Computed values

| Formula | Space group | Case | Functional | Remark | Result | measured |
|---|---|---|---|---|---|---|
| RuRh2Ga3 | P-3m1 | - | HSE | - | mean density of states in a window of roughly ±0.4 eV centred on EF 0.164 states/eV per atom | - |
| Fe8Mo3Ru | P3m1, trigonal | Va_Fe (q = 0) (site 2 of 4), 36-atom simulation cell | r²SCAN | doubtful | mean density of states in a window of roughly ±0.4 eV centred on EF 0.845 states/eV per atom; spin polarisation near the Fermi level -16.61 %; total spin moment per cell 62.43 μ_B; highest spin moment of any atom 2.925 μ_B | - |
| pentaniobium trisilicide (Nb5Si3) | Fmmm, orthorhombic | Ga_Si (9-fold site), on 1 of 12 sublattice sites | HSE | - | mean density of states in a window of roughly ±0.4 eV centred on EF 0.292 states/eV per atom | - |
| Ge4PtSr2Zn3 | P-4m2, tetragonal | Va_Ge (q = 0) (site 1 of 3), 30-atom simulation cell | GGA-PBEsol | - | mean density of states in a window of roughly ±0.4 eV centred on EF 0.340 states/eV per atom | - |
| Mo3IrPtAl3 | R3 | neutral Ir vacancy, 32-atom cell | r²SCAN | - | mean density of states in a window of roughly ±0.4 eV centred on EF 0.680 states/eV per atom | - |
| Zr3SnTe8 | P63mc | neutral Sn interstitial, 24-atom cell | r²SCAN | - | mean density of states in a window of roughly ±0.4 eV centred on EF 0.282 states/eV per atom | - |
| WCoNi2 | I-4m2 | neutral Ni-on-W antisite, 32-atom cell | r²SCAN | - | mean density of states in a window of roughly ±0.4 eV centred on EF 0.944 states/eV per atom | - |
| HfTe3 | P21/m | I substituting for Te (site 1 of 3), 1 in 24 | rev-vdW-DF2 | - | mean density of states in a window of roughly ±0.4 eV centred on EF 0.304 states/eV per atom | - |
| CSi8Sn | Cm, monoclinic | Va_Si (q = 0) (site 1 of 8), 30-atom simulation cell | GGA-PBEsol | - | mean density of states in a window of roughly ±0.4 eV centred on EF 0.288 states/eV per atom | - |
| SbSn4Sr3 | I4/mcm, tetragonal | La_Sr (11-fold site), on 1 of 12 sublattice sites | AM05 | - | mean density of states in a window of roughly ±0.4 eV centred on EF 0.449 states/eV per atom | - |
| Mo2Se8TaW | Imm2, orthorhombic | - | r²SCAN+D3(BJ)-ATM | - | mean density of states in a window of roughly ±0.4 eV centred on EF 0.250 states/eV per atom | - |
| Al2CuMo | P4/mmm, tetragonal | In_Al, 25% In-doped | DFT-LDA | - | mean density of states in a window of roughly ±0.4 eV centred on EF 0.567 states/eV per atom; total spin moment per cell 0.000 μ_B; highest spin moment of any atom 0.000 μ_B | - |
| Pt2Te3 | C2/m, monoclinic | Al_Pt (next to 3 Pt and 3 Te), on 1 of 12 sublattice sites | optB88-vdW | - | mean density of states in a window of roughly ±0.4 eV centred on EF 0.352 states/eV per atom | - |
| Ba3MnN3 | P63/m, hexagonal | - | r²SCAN | - | mean density of states in a window of roughly ±0.4 eV centred on EF 0.392 states/eV per atom; spin polarisation near the Fermi level 56.85 %; highest spin moment of any atom 1.222 μ_B | - |
| BaPt2Zn2 | I4/mmm | neutral Pt interstitial, 25-atom cell | HSE | - | mean density of states in a window of roughly ±0.4 eV centred on EF 0.273 states/eV per atom | - |
| Al4Cu3Ru | P4/mmm, tetragonal | - | TM | - | mean density of states in a window of roughly ±0.4 eV centred on EF 0.347 states/eV per atom | - |
| Zn2Ga | I4/mmm | Ge substituting for Ga, 1 in 9 | r²SCAN+SOC | doubtful: the cells may differ in a second way, such as a distortion that only some of them made, so their differences needn't come from the stated change | mean density of states in a window of roughly ±0.4 eV centred on EF 0.235 states/eV per atom | - |
| Pd2Ti | I4/mmm, tetragonal | Hf_Ti, on 1 of 9 sublattice sites | r²SCAN | - | mean density of states in a window of roughly ±0.4 eV centred on EF 0.593 states/eV per atom | - |
| InLa12Y3 | P4/mmm, tetragonal | Va_La (q = 0) (site 4 of 5), 32-atom simulation cell | r²SCAN+D3(BJ) | - | mean density of states in a window of roughly ±0.4 eV centred on EF 1.347 states/eV per atom | - |
| HgPSb | P3m1, trigonal | - | r²SCAN | - | mean density of states in a window of roughly ±0.4 eV centred on EF 0.287 states/eV per atom | - |
| La16Mg9Y2 | Cm, monoclinic | distant pair | HISS | - | mean density of states in a window of roughly ±0.4 eV centred on EF 0.930 states/eV per atom | - |
| C15 EuPt2 | - | - | r²SCAN | - | mean density of states in a window of roughly ±0.4 eV centred on EF 2.404 states/eV per atom; spin polarisation near the Fermi level 79.23 %; highest spin moment of any atom 6.896 μ_B | ordered moment = 7 μB (single crystal, for Eu, magnetization) |
| Al7Co | P2/m, monoclinic | - | GGA-PBEsol | - | mean density of states in a window of roughly ±0.4 eV centred on EF 0.469 states/eV per atom | - |
| ruthenium dioxide (RuO2) | P42/mnm, tetragonal | N_O, on 1 of 16 sublattice sites | r²SCAN | - | mean density of states in a window of roughly ±0.4 eV centred on EF 0.594 states/eV per atom | - |